Simulation summary

[OFR2] L10 CoPd: magnetic moment per atom = 1.1 μB per atom [measured: CoPd (alloy, Fm-3m): saturation moment per atom 1.165 μB (magnetic induction)]
[r2SCAN-L] SrAgGe3 in I4mm, No. 107 (remark: doubtful: it includes the strain energy of another functional's geometry): E_form = -0.2 eV per atom
[TM] Co2ZnGe2 in P-3m1, No. 164: DOS within ~0.2 eV of EF = 0.622 states/eV per atom
[DFT (PBEsol)] SrNi in P63/mmc: E_form = 0.1 eV per atom
[PET-OMat-S (machine-learned potential)] NbPtSi in P63mc, No. 186: E_form = -0.6 eV per atom
[hybrid DFT (HSE06)] InGa3Al4N8 in P3m1: calculated minimum vertical band gap = 2.539 eV
[DFT (PBEsol)] Zr3CN in R32: mean atomic volume = 15 Å3/atom
[hybrid DFT (HSE06)] Ba5SrS2Se4 in C2/m, No. 12: E_form = -2.3 eV per atom
[N12] NaAg2InCl6 in R3, No. 146 (remark: doubtful): orientationally averaged effective hole mass (harmonic average) = 2.717 m_e
[PET-OMAD-S (machine-learned potential)] Ga5As4Sb in Imm2, No. 44: bulk elastic modulus = 60 GPa
[r2SCAN-L] AlBNP in P3m1, at 5 GPa: mean atomic volume = 11 Å3/atom
[DFT (r2SCAN)] SrMgIn2Al in I-4m2, No. 119: basal-plane ρe-ph at 300 K = 12.46 μΩ cm, phonon-limited resistivity along the c axis at 300 K = 34.80 μΩ cm, electron-phonon interaction constant lambda = 0.247, electronic mean free path at T = 300 K = 17.14 nm
[HSE12s] Sc2ZrN3 in Immm, No. 71, -1.5% uniaxial strain along [010], other dimensions held: calculated energy band gap = 0.0 eV
[MACE-MPA-0 (machine-learned potential)] Cu2ZnGeTe4 in I-4, -1% biaxial strain in the (001) plane: mean atomic volume = 28 Å3/atom
[DFT (r2SCAN)] Ba2MgCd3Ge4 in C222, No. 21 (remark: without LO-TO splitting): highest Γ-point phonon frequency = 240 cm^-1
[DFT (r2SCAN)] Mo5Sn in P2/m, No. 10: DOS within ~0.4 eV of EF = 0.802 states/eV per atom, highest phonon frequency at q = 0 for the cell used in the calculation = 270.4 cm^-1
[hybrid DFT (HSE06)] Fr2CuAgSO3 in Cm: E_form = -0.6 eV per atom
[DFT (PBEsol)] Ba2ZnH6 in P-3m1, No. 164: static k value = 16
[DFT (r2SCAN)] ZrAuCu4 in F-43m, +1.6% biaxial strain in the (111) plane, other dimensions held: DOS within ~0.2 eV of EF = 0.528 states/eV per atom, E(ε) − E(0) = 8.137 meV/atom, average of the two in-plane principal stresses (tension taken as positive) = 5.612 GPa
[GLLB-SC] Mg5ZnTeS2Se3 in P1, No. 1: orientationally averaged effective hole mass (harmonic average) = 0.752 m_e
[MACE-MPA-0 (machine-learned potential)] In2SnGeTe4 in P2/m, No. 10: E_form = -0.3 eV per atom
[DFT-LDA] Cd3S2Se in Immm: DOS within ~0.2 eV of EF = 0.201 states/eV per atom
[DFT (PBEsol)] LuAsSSe3 in P1: Hill shear modulus = 21.96 GPa, modulus of elasticity (Hill average) = 55.16 GPa, Voigt-Reuss-Hill Poisson ratio ν_VRH = 0.256, isotropic aggregate VP = 3.263 km/s, vt (polycrystal) = 1.868 km/s, Debye temperature ΘD from the average sound velocity = 217.8 K
[DFT (PBEsol)] YbIn2Sb2 in P-3m1, No. 164: softest optical mode frequency at q = 0 (negative if unstable) = 39.57 cm^-1
[AM05] Si2CGe in P3m1, +2.4% biaxial strain in the (0001) plane: basal-plane ρλ = 19.25 10⁻¹⁶ Ω m², ρλ product along [001] = 66.62 10⁻¹⁶ Ω m², E(ε) − E(0) = 9.242 meV/atom, average of the two in-plane principal stresses (tension taken as positive) = 4.290 GPa
[SCAN] SrMgZn2Ge2 in P-3m1, No. 164: mean atomic volume = 20 Å3/atom
[DFT (r2SCAN)] Ti2Tl in I4/mmm, No. 139: E_form = 0.0 eV per atom
[r2SCAN+D3(BJ)] ZrSn2S6 in R-3, No. 148, on the lattice of ZrSn2Se6: calculated energy band gap = 0.8 eV
[PET-OMAD-S (machine-learned potential)] ZrTiIr in Imma, No. 74: E_form = -0.7 eV per atom
[rVV10] HfSnS3Te in P3m1, No. 156: softest optical mode frequency at q = 0 (negative if unstable) = 15.62 cm^-1
[PET-OMAD-S (machine-learned potential)] CuAgZnGeS4 in I-4, No. 82, +2.25% shear strain between [110] and [001]: E(ε) − E(0) = 1.174 meV/atom, shear stress = 0.849 GPa
[HISS] Al7P2As3Sb2 in R3m: mean atomic volume = 24 Å3/atom